Simulation summary

formula & symmetry & case & method & remark & result & lab value \\
\hline
hafnium oxide HfO2 & P3_121, no. 152 & - & LDA & - & volume 23.8 Å³/atom & HfO2 (P21/c): volume 11.53 Å³/atom (diffraction) \\
indium telluride InTe & P6_3/mmc, no. 194 & under 2 GPa & PBE+D3(BJ) & - & volume 33.1 Å³/atom & InTe (Fm-3m) at ambient pressure: volume 29.22 Å³/atom (diffraction) \\
ordered Ge0.5Si0.5O2 & C2, no. 5 & +0.75% biaxial strain parallel to (001) & rigid-ion Morse (force field) & - & volume 18.0 Å³/atom & - \\
Pb3HfTi2S9 & Cmmm & - & GGA-PBE & doubtful: it includes the strain energy of another functional's geometry & formation energy -0.86 eV/atom & - \\
LiAlTe2 & I-42d & - & PBE0@PBE & - & calculated band gap 3.68 eV & - \\
SnGe & Imm2 & +1% biaxial strain in the (001) plane & PET-OMAD-S (machine-learned potential) & - & energy relative to the unstrained cell 1.245 meV/atom; mean in-plane stress, positive in tension 0.691 GPa & - \\
Na2FeO3 & Cmc21 & +0.5% biaxial strain in the (001) plane & GGA-PBEsol & - & volume 14.0 Å³/atom & - \\
SnGe3Si2N8 & Pm & - & MACE-MPA-0 (machine-learned potential) & - & shear modulus (Hill average) 66.81 GPa; Young's modulus (Hill average) 176.3 GPa; Poisson's ratio (Hill average) 0.319; Vickers hardness (empirical estimate) 10.09 GPa; longitudinal speed of sound in a polycrystal 7.280 km/s; transverse speed of sound in a polycrystal 3.750 km/s & - \\